An ultrathin sheet of hexagonal In2SeS in P6_3mc (3-layer slab) was studied in rVV10 (remark: doubtful), where its ionization energy equals 6.1 eV.

An ultrathin sheet of 1T-SnSe2 in P-3m1 (4-layer slab) was studied in r²SCAN+rVV10, where its ionization energy equals 6.2 eV.

Within DFT-HSE06, an ultrathin sheet of platinum telluride (PtTe2) is found to have an ionization energy of 5.0 eV.

Within DFT-r2SCAN, the (010) face of monoclinic Ga3AlN3P in Cm (thickness t = 6.7 Å) is found to have an ionization energy of 5.5 eV.

A sheet of GeSb2Se4 was studied in rev-vdW-DF2 (remark: doubtful), where its ionization energy equals 5.0 eV.

Within MS2, the (110) face of aluminum antimonide (AlSb) (thickness t = 13.2 Å) is found to have an ionization energy of 5.1 eV. Measurements on it find an ionisation energy of 5.22 eV ((110) face).

An ultrathin sheet of rhombohedral Sb2STe2 in R3m (2-layer slab) was studied in DFT (LDA) (remark: doubtful), where its ionization energy equals 5.9 eV.

The (11-20) face of trigonal Sn2GeSeTe2 in P3m1 (thickness t = 6.5 Å) was studied in DFT-HSE06, where its ionization energy equals 5.0 eV.